First-principles data

Calculations on NaVSi2O6 pyroxene with vdW-DF-cx yield a net spin moment of 0.20 μB per atom.
Calculations on h-holmium manganite with PBEsol yield a C33 of 346 GPa, a C44 of 95.0 GPa and a C66 of 57.8 GPa.
With HSE06+D3, we obtain for CeCoIn5 (P4/mmm) an a-axis length of 4.594 angstrom and a c lattice constant of 7.418 angstrom. Experimentally, CeCoIn5 (P4/mmm) has a = 4.613, c = 7.551 Å (tetragonal).
Calculations on rhombohedral potassium iodate with PBE+D3 yield an ε_inf of 3.89.
With PBEsol, we obtain for GaSb (gallium antimonide) (remark: without LO-TO splitting) a maximum zone-center phonon frequency (no LO-TO splitting) of 220 cm^-1. In the lab, it shows a highest zone-centre phonon of 226 cm⁻¹ (by Raman scattering, on a bulk sample).
With r²SCAN0, we obtain for Pb7Bi4Se13 (C2/m) (lattice parameters and atomic positions from r2SCAN+rVV10) a calculated bandgap of 1.72 eV. In experiments on it, the band gap is 0.29 eV (monoclinic).
Calculations on rhombohedral B4C (R-3m) with revPBE+D3 yield an a-axis length of 5.598 angstrom and a c lattice constant of 12.007 angstrom. In the lab, it shows a = 5.63, c = 12.14 Å.
Calculations on skutterudite CeFe4P12 with MS2 yield a net spin moment of 0.00 μB per atom.
With optB88-vdW, we obtain for GdPd3 (Pm-3m) (remark: in its own antiferromagnetic order) a net spin moment of 0.00 μB per atom. In experiments on it, the saturation moment per atom is 1.75 μB (cubic AuCu3 type, 1.8 K, isothermal magnetisation).
With r²SCAN+D3, we obtain for hexagonal perovskite Ba3MgSb2O9 a V/N of 14.2 A^3/atom. In experiments on it, the volume is 14.21 Å³/atom (diffraction).
With HSE06+D3, we obtain for 8H hexagonal perovskite LiBa4Ta3O12 a calculated minimum direct energy gap of 4.74 eV.
Calculations on GdB6 (gadolinium hexaboride) (Pm-3m) with HSE06 yield a spin magnetic moment of Gd of 7.06 μ_B. Experimentally, it has an ordered moment of 6.9 μB (for Gd, by neutron diffraction).